DFT results

[r2SCAN] intermetallic CaBi2 (space group Cmcm, #63): volume per atom = 31.3 Å^3/atom [measured: volume 30.82 Å³/atom (diffraction)]
[r2SCAN] D023 hafnium trialuminide: volume per atom = 16.8 Å^3/atom
[vdW-DF3-opt2] gillespite (BaFeSi4O10): volume per atom = 14.4 Å^3/atom [measured: volume 14.19 Å³/atom (diffraction)]
[r²SCAN0] Pt2Al3 (space group P-3m1): volume per atom = 15.7 Å^3/atom
[MACE-MPA-0 (a learned potential that was trained on PBE), at its own relaxed structure and not DFT's] intermetallic NdIr2 (space group Fd-3m, #227): volume per atom = 19.0 Å^3/atom [measured: volume 18.33 Å³/atom (diffraction)]
[optB86b-vdW] orthorhombic beryllium silicon nitride (space group Pna21, #33): volume per atom = 8.4 Å^3/atom [measured: volume 8.36 Å³/atom (diffraction)]
[r²SCAN, at 300 K with vibrations] rocksalt magnesium oxide: volume per atom = 9.4 Å^3/atom [measured: volume 9.34 Å³/atom (diffraction)]
[BLYP] Sm2Mn3Sb4S12 (space group C2/m, #12): volume per atom = 26.8 Å^3/atom [measured: volume 22.05 Å³/atom (293 K, diffraction)]
[HSE06] α-molybdenum disilicide (space group I4/mmm, #139): volume per atom = 13.2 Å^3/atom [measured: volume 13.42 Å³/atom (diffraction)]
[r²SCAN+D4] Li2B4O7 (space group I41cd): volume per atom = 8.8 Å^3/atom [measured: volume 8.89 Å³/atom (diffraction)]
[OFR2] alpha-diniobium carbide (space group Pnma, #62): volume per atom = 14.0 Å^3/atom
[LDA] L12 PdCu3: volume per atom = 11.8 Å^3/atom [measured: volume 12.56 Å³/atom (diffraction)]
[r²SCANh] spinel ZnCr2Se4: volume per atom = 20.9 Å^3/atom
[PBE+D3] intermetallic Ti2Ag (space group I4/mmm, #139): volume per atom = 16.5 Å^3/atom
[vdW-DF-cx] C15 LaRh2: volume per atom = 18.2 Å^3/atom [measured: volume 18.63 Å³/atom (diffraction)]
[BLYP] Na2MnGe2Se6 (space group I4/mcm, #140): volume per atom = 30.4 Å^3/atom [measured: volume 26.19 Å³/atom (153 K, diffraction)]
[BLYP] AgI (space group F-43m): volume per atom = 39.6 Å^3/atom [measured: volume 34.31 Å³/atom (diffraction)]
[vdW-DF2] B2 NiGa: volume per atom = 13.8 Å^3/atom [measured: volume 12.09 Å³/atom (diffraction)]
[HSE06] lead bismuth sulfide Pb3Bi2S6 (space group Cmcm, #63) (remark: it relaxed far from the starting structure): volume per atom = 26.2 Å^3/atom [measured: volume 25.89 Å³/atom (diffraction)]
[r²SCAN-L] gallium tribromide (space group P21/c, #14): volume per atom = 34.5 Å^3/atom [measured: volume 32.76 Å³/atom (diffraction)]
[PBE0] tetragonal barium titanate (space group P4mm, #99): volume per atom = 12.9 Å^3/atom [measured: volume 12.81 Å³/atom (298 K, diffraction)]
[optB88-vdW] Bi4Ge3O12 (space group I-43d): volume per atom = 15.6 Å^3/atom [measured: volume 15.22 Å³/atom (diffraction)]
[PBEsol, at 300 K with vibrations, on the crystal relaxed again in that] gadolinium aluminate perovskite (space group Pnma, #62): volume per atom = 10.4 Å^3/atom [measured: volume 10.38 Å³/atom (295 K, diffraction)]
[revTPSS] BeAl6O10 (space group P21/c): volume per atom = 8.8 Å^3/atom